Calculated properties

Within HSE06, Cu1 Pd4 Si3 in P4/mmm, tetragonal is found to have an electronic DOS in a window of about ±0.2 eV centered on the Fermi energy of 0.307 states/eV per atom. Within PBEsol, Ir1 Sc2 Sn1 in P4/mmm, tetragonal is found to have an electronic DOS in a window of about ±0.2 eV centered on the Fermi energy of 0.573 states/eV per atom, a Voigt–Reuss–Hill shear modulus of 41.34 GPa, a Young's modulus E in the Hill approximation of 109.3 GPa, a C11 of 189.2 GPa, a C12 of 50.51 GPa and a C13 of 77.75 GPa. Mo1 Pt6 Ta1 in P-6m2, hexagonal was studied in MS1, where its electronic DOS in a window of about ±0.2 eV centered on the Fermi energy equals 0.527 states/eV per atom. Co2FeAl in Fm-3m (-0.75% uniaxial strain along [111]) was studied in LDA, where its electronic DOS in a window of about ±0.2 eV centered on the Fermi energy equals 0.389 states/eV per atom, its Fermi velocity averaged over the Fermi surface equals 4.658 10⁵ m/s, its spin polarization around the Fermi energy equals 18.00 % and its largest local magnetic moment (spin contribution) equals 2.627 Bohr magnetons. When CoFe0.5Al0.5 (Pm-3m) is measured, the ordered moment is 2.68 μB (film, 10 nm, for Fe, 300 K, XMCD sum rules). Within r²SCAN+SOC, ordered Hf0.5Ti1.5P in I4mm, tetragonal is found to have an electronic DOS in a window of about ±0.2 eV centered on the Fermi energy of 0.502 states/eV per atom. Cr1 Rh3 in Pm-3m, cubic was studied in rMGGAC, where its electronic DOS in a window of about ±0.2 eV centered on the Fermi energy equals 1.017 states/eV per atom, its Fermi velocity averaged over the Fermi surface equals 4.739 10⁵ m/s, its spin polarization around the Fermi energy equals 24.75 % and its largest local magnetic moment (spin contribution) equals 3.046 Bohr magnetons. Within TPSS, CsCl-type LiPd ((111)-plane biaxial strain: +3%) is found to have an electronic DOS in a window of about ±0.2 eV centered on the Fermi energy of 0.348 states/eV per atom, a Fermi velocity averaged over the Fermi surface of 7.533 10⁵ m/s, a strain energy per atom of 9.515 meV/atom and a mean in-plane stress σ∥ (positive = tensile) of 4.512 GPa. Within r²SCAN+SOC, Ag1 Au1 In2 in Fm-3m, cubic (constrained to the Mg2AuAg lattice) is found to have an electronic DOS in a window of about ±0.2 eV centered on the Fermi energy of 0.411 states/eV per atom. Within r²SCAN+SOC, Ir1 Nb5 in Cmmm, orthorhombic (constrained to the V5Ir lattice) is found to have an electronic DOS in a window of about ±0.2 eV centered on the Fermi energy of 0.581 states/eV per atom. Cd2 La1 Y1 in Fm-3m, cubic was studied in HSE06, where its electronic DOS in a window of about ±0.2 eV centered on the Fermi energy equals 0.930 states/eV per atom and its Fermi velocity averaged over the Fermi surface equals 3.407 10⁵ m/s. Within N12, Ag4 Cu1 Rh1 in Pmmm, orthorhombic is found to have an electronic DOS in a window of about ±0.2 eV centered on the Fermi energy of 0.597 states/eV per atom, a spin polarization around the Fermi energy of -25.49 % and a largest local magnetic moment (spin contribution) of 0.407 Bohr magnetons. Mg4IrPtIn2 in P-6m2 was studied in vdW-DF-cx, where its electronic DOS in a window of about ±0.2 eV centered on the Fermi energy equals 0.506 states/eV per atom. Within rev-vdW-DF2, Al1 Ti1 Zr2 in I4/mmm, tetragonal is found to have an electronic DOS in a window of about ±0.2 eV centered on the Fermi energy of 1.016 states/eV per atom and a Fermi velocity averaged over the Fermi surface of 2.828 10⁵ m/s. Within r²SCAN+rVV10, Fe2 Ni1 Pt5 in I4/mmm, tetragonal ((001)-plane biaxial strain: -3.6%) is found to have an electronic DOS in a window of about ±0.2 eV centered on the Fermi energy of 0.682 states/eV per atom, a spin polarization around the Fermi energy of -41.28 %, a largest local magnetic moment (spin contribution) of 3.467 Bohr magnetons, a strain energy per atom of 42.07 meV/atom and a mean in-plane stress σ∥ (positive = tensile) of -14.38 GPa. Within r2SCAN, Ca1 Ir1 Pd1 in Imma, orthorhombic is found to have an electronic DOS in a window of about ±0.2 eV centered on the Fermi energy of 0.516 states/eV per atom, a polarization-averaged intraband plasma energy of 4.520 eV and a directionally averaged resistivity–mean free path product of 14.37 10⁻¹⁶ Ω m². Within WC, Ge1 La1 Ni2 in R-3m, rhombohedral (remark: doubtful: the average over energy may be far from the value at the Fermi level itself, and can even change the other way) is found to have an electronic DOS in a window of about ±0.2 eV centered on the Fermi energy of 0.750 states/eV per atom. Cu3 Rh1 in I4/mmm, tetragonal was studied in HSE06, where its electronic DOS in a window of about ±0.2 eV centered on the Fermi energy equals 0.253 states/eV per atom and its Fermi velocity averaged over the Fermi surface equals 2.944 10⁵ m/s. Within TM, As1 Cs4 P1 Rb2 in P-6m2, hexagonal is found to have an electronic DOS in a window of about ±0.2 eV centered on the Fermi energy of 0.496 states/eV per atom. Ca1 La2 Rh1 Sr1 in P4/mmm, tetragonal was studied in SG4, where its electronic DOS in a window of about ±0.2 eV centered on the Fermi energy equals 1.011 states/eV per atom. Hf1 Mo3 Nb2 in Cmmm, orthorhombic was studied in r²SCAN+SOC, where its electronic DOS in a window of about ±0.2 eV centered on the Fermi energy equals 1.009 states/eV per atom. In1 Sc1 Zr1 in I4mm, tetragonal was studied in HSE06, where its electronic DOS in a window of about ±0.2 eV centered on the Fermi energy equals 0.491 states/eV per atom and its Fermi velocity averaged over the Fermi surface equals 4.706 10⁵ m/s. Au1 Ba2 Cu1 in Fm-3m, cubic (constrained to the Ca2AuCu lattice) was studied in SCAN, where its electronic DOS in a window of about ±0.2 eV centered on the Fermi energy equals 0.679 states/eV per atom and its Fermi velocity averaged over the Fermi surface equals 5.703 10⁵ m/s. Within rSCAN, Al2 V1 in P6/mmm, hexagonal is found to have an electronic DOS in a window of about ±0.2 eV centered on the Fermi energy of 0.977 states/eV per atom and a Fermi velocity averaged over the Fermi surface of 2.274 10⁵ m/s. Ba1 Ga2 In2 in I4/mmm, tetragonal ((110)-plane biaxial strain: +1.2%) was studied in r²SCAN+D3(BJ), where its electronic DOS in a window of about ±0.2 eV centered on the Fermi energy equals 0.228 states/eV per atom. Cu3Co4Ge2 in P-3m1 was studied in r²SCAN+rVV10, where its electronic DOS in a window of about ±0.2 eV centered on the Fermi energy equals 0.635 states/eV per atom, its spin polarization around the Fermi energy equals -33.33 % and its largest local magnetic moment (spin contribution) equals 1.534 Bohr magnetons. Ga2AlPSb2 in I-4m2 (on the lattice of Ga2AlAsSb2) was studied in LDA, where its electronic DOS in a window of about ±0.2 eV centered on the Fermi energy equals 0.381 states/eV per atom. A15 V3Ga (constrained to the V3Al lattice) was studied in WC, where its electronic DOS in a window of about ±0.2 eV centered on the Fermi energy equals 1.850 states/eV per atom. Within PBEsol, Al1 Ti2 in Cmcm, orthorhombic (constrained to the V2Al lattice) is found to have an electronic DOS in a window of about ±0.2 eV centered on the Fermi energy of 1.230 states/eV per atom, a spin polarization around the Fermi energy of -0.04 %, a largest local magnetic moment (spin contribution) of 0.213 Bohr magnetons, a polarization-averaged intraband plasma energy of 3.651 eV and a directionally averaged resistivity–mean free path product of 9.688 10⁻¹⁶ Ω m². Ca1 Co2 Si2 in I4/mmm, tetragonal was studied in LDA, where its electronic DOS in a window of about ±0.2 eV centered on the Fermi energy equals 0.417 states/eV per atom. Pd4S in P-421c was studied in PBEsol, where its electronic DOS in a window of about ±0.2 eV centered on the Fermi energy equals 0.510 states/eV per atom. Within LDA, Pd1 Rh1 Ti4 in P4/mmm, tetragonal (-3% equibiaxial strain in (001), other strain components zero) is found to have an electronic DOS in a window of about ±0.2 eV centered on the Fermi energy of 0.657 states/eV per atom. Within HSE06, Al5 Co1 in P4/mmm, tetragonal is found to have an electronic DOS in a window of about ±0.2 eV centered on the Fermi energy of 0.269 states/eV per atom.